A neutral Ga interstitial in Ga3PAs2 (P3m1) (24-atom cell, from the pure elements) was studied in PBE+D3(BJ) (remark: doubtful), where its defect formation enthalpy ΔH_f equals 2.74 eV.
Within RPBE, the (110) facet of antifluorite dilithium selenide (Fm3̄m) (d_slab = 4.3 Å) is found to have a calculated E_g^dir of 3.808 eV.
monoclinic Mg₂SnSiN₄ (Pc) was studied in SevenNet-0 (machine-learned potential), where its volume per atom equals 12.6 Å³/atom.
orthorhombic ordered NbAs₀.₅P₀.₅ (Imm2) was studied in DFT-PBE, where its heat of formation equals -0.85 eV atom⁻¹.
The (010) surface of TaNbP2 (Pc) (14.1 Å film) was studied in DFT-PBEsol, where its E_surf equals 2.63 J/m2.
Within DFT-PBE, the (112̄0) facet of hexagonal AlV (P6̄m2) (d_slab = 8.2 Å) is found to have an electronic density of states near the Fermi level (within about 0.2 eV) of 1.171 states/eV per atom.
Within DFT (LDA), the (110) facet of orthorhombic ordered Hf₀.₅Ti₀.₅Si₂ (F222) (d_slab = 8.5 Å) is found to have an electronic density of states near the Fermi level (within about 0.2 eV) of 0.631 states/eV per atom.
Experimentally, SiO2 (P3221) has a volume of 12.62 Å³/atom (diffraction). quartz (silicon(IV) oxide) (P3₂21) was studied in non-SCC DFTB (tight binding), where its volume per atom equals 12.3 Å³/atom.
Within DFT-PBE, the (100) facet of orthorhombic titanium orthosilicate (Cmmm) (d_slab = 9.4 Å) is found to have an electron affinity (EA) of 6.76 eV.
ZrTiNb (P-6m2) was studied in LDA (VWN), where its electronic density of states near the Fermi level (within about 0.4 eV) equals 1.459 states/eV per atom.
As measured, MoSSe (P3m1) has a = 3.25 Å (film, 1 layer, 13 K, STM height profile). trigonal MoSSe (P3m1) was studied in PBE+D3(BJ), where its unit cell dimension a equals 3.211 Å and its lattice constant c equals 24.78 Å.
Within PET-MAD-S 1.6 (machine-learned potential), InGa3Sb4 (P-43m) is found to have a Voigt–Reuss–Hill shear modulus of 25.72 GPa, an aggregate Young's modulus Y (VRH) of 64.95 GPa, a maximum zone-centre vibrational frequency of the computational cell of 209.9 cm⁻¹, a mixing energy relative to InSb and GaSb in the F4̄3m structure of 16.86 meV/atom, a Poisson's ratio from the Hill-averaged bulk and shear moduli of 0.263 and a hardness (Vickers, empirical estimate) of 3.884 GPa.
The (110) facet of tetragonal CdSiBi₂ (I4̄2d) (d_slab = 9.2 Å) was studied in DFT-r2SCAN, where its E_surf equals 0.38 J/m2.
A (110) film of TlAs (about 9 Å thick) was studied in DFT-PBE, where its unit cell dimension a equals 4.484 Å, its cell length b equals 6.341 Å, its average distance from each atom to its closest neighbor equals 2.719 Å and its vertical distance between the top and bottom atoms equals 7.310 Å.
Experimentally, SiC (phase not stated) has a formation enthalpy of -65.3 kJ/mol (298 K, marked uncertain). SiC (P63/mmc) was studied in PBE+rVV10L (remark: doubtful: it includes the strain energy of another functional's geometry), where its heat of formation equals 0.48 eV atom⁻¹.
Within DFT-HSE06, the (11-20) surface of wurtzite CuCl (P63mc) (7.7 Å film) is found to have an electron affinity (EA) of 3.18 eV.
Within DFT-PBEsol, the (100) facet of orthorhombic TaWSi₄ (Cmmm) (d_slab = 9.1 Å) is found to have a calculated band gap E_g of 0.00 eV.
A 2D slab of orthorhombic SnGeSSe (Pmc2₁) (3-layer slab) was studied in DFT-PBE, where its calculated band gap E_g equals 0.57 eV.
Within DFT-PBEsol, a 2D slab of Ta₃Se₅S (remark: doubtful) is found to have an electron work function of 4.72 eV.
Within PBE+D3, a P substitutional on As (site 3 of 4) in monoclinic ordered GaAs₀.₈Sb₀.₂ (Cm) (site fraction 1/12) (remark: doubtful: it includes the strain energy of another functional's geometry) is found to have a substitution energy E_sub of -0.08 eV.
Within DFT-PBE, the (001) facet of tetragonal ordered In₀.₅Ga₀.₅Bi (P4₂/nmc) (d_slab = 9.9 Å) is found to have an electron work function of 4.42 eV.
Si substituting for Ga (site 3 of 4) in Ga6P5As (R3) (1 in 12) was studied in PW91 (remark: doubtful: it includes the strain energy of another functional's geometry), where its substitution energy E_sub equals 1.37 eV.
Within DFT-PBE, a vanadium substitutional on Zr in hexagonal Zr₃O (P6₃22) (site fraction 1/18) is found to have an electronic density of states near the Fermi level (within about 0.4 eV) of 0.706 states/eV per atom.
A (101)-oriented film of quicksilver (approximately 12 Å thick, with Cd on the outermost Hg sites) was studied in WC, where its electronic density of states near the Fermi level (within about 0.2 eV) equals 0.313 states/eV per atom.